Simulation summary

SrPb5Te6 (C2/m), +3% biaxial strain in the (010) plane | r²SCAN+rVV10 | cell volume per atom 36.1 A^3/atom
As<sub>5</sub>BGaIn<sub>3</sub> (Cm) | hybrid DFT (HSE06) | cell volume per atom 23.8 A^3/atom
CPdSc<sub>3</sub> (I4/mcm) | MACE-MPA-0 (machine-learned potential) | cell volume per atom 17.7 A^3/atom
barium tetrafluorostannate (Amm2) | SevenNet-0 (machine-learned potential) | cell volume per atom 19.9 A^3/atom
Fe<sub>2</sub>MnNZn (P4/mmm) | hybrid DFT (HSE06) | cell volume per atom 11.9 A^3/atom
MgLaAuP2 (P3m1) | DFT (r2SCAN) | cell volume per atom 21.7 A^3/atom
AuZn<sub>3</sub> (P6<sub>3</sub>/mmc) | PET-MAD-S 1.6 (machine-learned potential) | cell volume per atom 14.9 A^3/atom [experiment: AuZn3 (Pm-3n): volume 15.43 Å³/atom (diffraction)]
Cd<sub>3</sub>Hg<sub>2</sub>S<sub>8</sub>Zn<sub>3</sub> (P3m1), -2% biaxial strain in the (0001) plane | Stillinger-Weber (force field) | cell volume per atom 22.3 A^3/atom
Nb<sub>2</sub>Sb<sub>3</sub>Ta (Imm2), at 6 GPa | DFT (PBEsol) | cell volume per atom 19.9 A^3/atom
BiNa<sub>2</sub>SeTe<sub>3</sub>Y (Pm), -2% biaxial strain in the (010) plane | DFT (r2SCAN) | cell volume per atom 30.1 A^3/atom
InAlB2As4 (Pmm2) | DFT (PBEsol) | cell volume per atom 18.9 A^3/atom
Ga<sub>3</sub>Li<sub>3</sub>PdPt<sub>2</sub>Zr<sub>3</sub> (Imm2) | MS-B86bl | cell volume per atom 15.7 A^3/atom
NbRu<sub>2</sub>Ta<sub>2</sub>W (Cmmm) | hybrid DFT (HSE06) | cell volume per atom 15.9 A^3/atom
AsP<sub>2</sub>Sc<sub>4</sub>Te (Cmmm) | r²SCAN+SOC | cell volume per atom 20.8 A^3/atom
HfI<sub>6</sub>Ru (P-31m), -1.5% biaxial strain in the (0001) plane | r²SCAN+D3(BJ) | cell volume per atom 35.2 A^3/atom
Al2BPAs2 (P3m1), at 9 GPa | PET-MAD-S 1.6 (machine-learned potential) | cell volume per atom 17.5 A^3/atom
AlInO<sub>6</sub>SnSr (R3), -2% biaxial strain in the (11-20) plane | DFT (r2SCAN) | cell volume per atom 14.0 A^3/atom
LaS<sub>2</sub>Sc (R3m) | AM05 | cell volume per atom 20.8 A^3/atom
HfReS<sub>8</sub>Sn<sub>2</sub> (C2/m) | GAM | cell volume per atom 23.9 A^3/atom
Mg<sub>3</sub>O<sub>4</sub>Zn (Pmmm), at 8 GPa | DFT (r2SCAN) | cell volume per atom 9.0 A^3/atom
Ge<sub>2</sub>Si<sub>2</sub>TaV (Amm2) | DFT (LDA) | cell volume per atom 14.2 A^3/atom
YMgGa (P63mc), at 4 GPa | MS1 | cell volume per atom 21.3 A^3/atom [experiment: YMgGa (P-62m) at ambient pressure: volume 22.47 Å³/atom (293 K, diffraction)]
BiHf<sub>2</sub>NaO<sub>6</sub> (Imm2) | vdW-DF3-opt1 | cell volume per atom 13.1 A^3/atom
TiS (I41md) | B3PW91 | cell volume per atom 14.6 A^3/atom [experiment: TiS (R-3m): volume 14.86 Å³/atom (diffraction)]